DFT-r2SCAN predicts that a neutral Mg vacancy (site 2 of 2) in Mg3Cd3Zn2Se8 in P-4 (32-atom cell) (remark: doubtful: the moment doesn't fit the electron count, so bands are partly filled on this k-mesh) has a net spin magnetisation per cell of 1.884 μB and a largest single-site spin moment (m_max) of 0.281 μB. PBEsol+DMFT gives the (101) face of tetragonal Mn₂BaC₂ in I4/mmm (10.2 Å film) a highest long-lived on-site d-electron moment in the paramagnetic (PM) phase of 1.321 μB, a largest instantaneous d-electron local moment of 2.252 μB and a quasiparticle mass renormalization of 2.030. r²SCAN+SOC gives orthorhombic InHf₂B₂ in Cmmm a formation energy from the elements of -0.67 eV per atom. DFT-HSE06 gives tetragonal CdK₂GeSe₄ in I-42m an average volume per atom of 28.3 Å^3/atom. DFT-r2SCAN gives neutral Ge on the Tl site in orthorhombic Cu₂Tl₂GeTe₄ in Fmm2 (36-atom cell, from the pure elements) a defect formation enthalpy ΔHf of 1.57 eV. DFT (LDA) gives Si2SeS in P1 (remark: doubtful: it includes the strain energy of another functional's geometry) a formation energy from the elements of -0.36 eV per atom. DFT-PBEsol predicts that the (110) surface of Tl2RuCl2Br4 in C2/m (11.3 Å film) has a N(E) within ~0.2 eV of EF of 0.585 states/eV per atom, a spin polarization near the Fermi level of -90.04 % and a largest single-site spin moment (m_max) of 1.192 μB. PBEsol+DMFT predicts that monoclinic FeMn₇B₈ in Cm has a highest long-lived on-site d-electron moment in the paramagnetic (PM) phase of 1.222 μB and a largest instantaneous d-electron local moment of 2.196 μB. optB88-vdW predicts that the (110) face of NaCl-type stannous selenide (8.4 Å film) has a valence band maximum below the vacuum level of 4.77 eV. Experimentally, SnSe (orthorhombic (GeS-type, Pnma)) has an ionisation energy of 4.92 eV ((100) face, XPS secondary cut-off). DFT-r2SCAN predicts that Ge substituting for Ga in Ta10Ga6C in P-31m (1 in 12) has a lattice parameter along the a axis of 7.686 Å, a cell length c of 5.246 Å, a mean distance between the dopant and its 12 nearest neighbours of 2.848 Å and a relative change in volume per atom of -0.091 %. PET-OMat-S (machine-learned potential) gives the (11-20) surface of Ni3Fe in R-3m (3.7 Å film) a surface formation energy of 2.36 J/m². OFR2 gives the neutral Au vacancy (site 1 of 3) in tetragonal Sn₃AgAu₄Sr₂ in P-4m2 (30-atom cell, from the pure elements) (remark: doubtful: it includes the strain energy of another functional's geometry) a defect formation enthalpy ΔHf of 0.85 eV. HSE12s predicts that tetragonal AlRh₂Ti in I4/mmm has a N(E) within ~0.4 eV of EF of 0.246 states/eV per atom. DFT (LDA) gives Sc5SbTe4 in I4/m a N(E) within ~0.4 eV of EF of 0.728 states/eV per atom. DFT-HSE06 gives the (110) face of tetragonal CuBO₂ in I-42d (9.1 Å film) a valence band maximum below the vacuum level of 5.97 eV. HSE06+D3(BJ) gives the neutral Se vacancy (site 3 of 3) in trigonal Ga₂In₄Te₃Se₃ in P3m1 (36-atom cell, from the pure elements) (remark: doubtful: it includes the strain energy of another functional's geometry) a defect formation enthalpy ΔHf of 3.10 eV. DFT-PBEsol gives the (001) face of tetragonal Ni₄NbP₂ in P4₂/mnm (5.3 Å film) a work function Φ of 4.83 eV. r²SCAN+SOC predicts that a neutral N vacancy (site 3 of 3) in W7MoN8 in P2 (32-atom cell) has a N(E) within ~0.4 eV of EF of 0.448 states/eV per atom. DFT-HSE06 gives the (11-20) surface of AuIn4Sb in R-3m (4.6 Å film) a theoretical band-gap energy of 0.00 eV. EAM (force field) gives monoclinic Pt₂Pd₂Fe in Cm a GH of 68.38 GPa, an isotropic Young's modulus in the Voigt–Reuss–Hill (VRH) scheme of 188.5 GPa, a highest zone-center phonon frequency of the computed cell of 214.1 cm^-1, a mixing energy relative to FePt₄ and FePd₄ in the I4/m structure of 25.66 meV per atom, a Poisson's ratio (Voigt–Reuss–Hill average) of 0.378 and a polycrystalline longitudinal elastic wave velocity vl of 4.725 km/s. DFT-HSE06 gives Fe substituting for Mn in MnGa2O4 in I-4 (1 in 5) a theoretical occupied-unoccupied gap of 1.616 eV, a net spin magnetisation per cell of 24 μB and a largest single-site spin moment (m_max) of 4.298 μB. DFT-r2SCAN predicts that monoclinic ordered Sn₀.₅Ge₀.₁₈₇₅Si₀.₃₁₂₅ in Pm has a N(E) within ~0.4 eV of EF of 0.091 states/eV per atom. DFT-PBEsol predicts that monoclinic BaSI in C2/m (remark: doubtful) has a reciprocal of the direction-averaged inverse hole effective mass of 1.282 m0. DFT-HSE06 predicts that the (010) surface of Zn3SeTe2 in Cc (6.3 Å film) has a theoretical band-gap energy of 2.48 eV.